Simulation summary

With r2SCAN+SOC, we obtain for HfRhSi (hafnium rhodium silicide) [No. 62] a volume of 16 Å³/atom. Experiment gives Ag2 O4 Si1 Zn1 (Pc) a volume of 12.98 Å³/atom (diffraction). With PBEsol, we obtain for Ag2 O4 Si1 Zn1 [No. 7] a volume of 13 Å³/atom. Calculations on BaCaTi2O6 (barium calcium titanium oxide) [No. 25] with PBEsol yield a volume of 12 Å³/atom. Calculations on Mg3InO (magnesium indium oxide) [No. 221] with SevenNet-0 (machine-learned potential) yield a volume of 17 Å³/atom.